intermetallic TiMo (Pm-3m, #221) / optB88-vdW / density of states within about 0.2 eV of the Fermi level 1.740 states/eV per atom / mean Fermi velocity 4.128 10⁵ m/s / Drude plasma energy (mean over directions) 8.419 eV / resistivity times mean free path, ρλ (mean over directions) 3.731 10⁻¹⁶ Ω m²
Na (Im-3m) / DFT-PBE / density of states within about 0.2 eV of the Fermi level 0.457 states/eV per atom / mean Fermi velocity 10.74 10⁵ m/s / Drude plasma energy (mean over directions) 6.051 eV / resistivity times mean free path, ρλ (mean over directions) 13.92 10⁻¹⁶ Ω m²; vs observed: plasma energy 5.7 eV (by fitting optical data)